Calculations on Si [C2/m] with GFN1-xTB (tight binding) yield a V/N of 23 Å³ per atom. Measurements on Si (Fd-3m) find a volume of 20.02 Å³/atom (298 K, diffraction).

With rVV10, we obtain for Si<sub>2</sub>H<sub>4</sub>O<sub>2</sub>SSe [Pc] (P = 1 GPa) a V/N of 14 Å³ per atom.

With r2SCAN+D3(BJ)-ATM+SOC, we obtain for stannite-type Cu<sub>2</sub>HgGeS<sub>4</sub> ((100) plane strained biaxially by +2%) a V/N of 20 Å³ per atom. In experiments on unstrained Cu2HgGeS4 (I-42m), the volume is 19.84 Å³/atom (diffraction).

Calculations on TaW2Al6 [C222] with OFR2 yield a V/N of 16 Å³ per atom.

Calculations on Hf<sub>3</sub>WN<sub>6</sub> [Cmc2<sub>1</sub>] with DFT (r2SCAN) yield a V/N of 12 Å³ per atom.

Calculations on Ir<sub>2</sub>InB [Cmcm] (-0.5% uniaxial strain parallel to [010]) with DFT (r2SCAN) yield a V/N of 14 Å³ per atom.

With hybrid DFT (HSE06), we obtain for Nb<sub>3</sub>P<sub>2</sub> [P4/mbm] a V/N of 15 Å³ per atom.

Calculations on Sn2Te3 [R-3m] with DFT (PBEsol) yield a V/N of 31 Å³ per atom.

Calculations on Nb4Fe4Ru4Al3Ga [P-43m] with DFT (PBEsol) yield a V/N of 14 Å³ per atom.

Calculations on CdNi<sub>2</sub> [Pnma] with r2SCAN+rVV10 yield a V/N of 13 Å³ per atom.

With DFT (r2SCAN), we obtain for NbCoAl5 [P4/mmm] a V/N of 15 Å³ per atom.

With DFT (r2SCAN), we obtain for MnPd [P4/mmm] (P = 12 GPa) (remark: not the ground state; doubtful: it relaxed to a cell whose proportions differ from the given one's by over 8%) a V/N of 14 Å³ per atom. As measured, MnPd (P4/mmm) at ambient pressure has a volume of 14.84 Å³/atom (diffraction).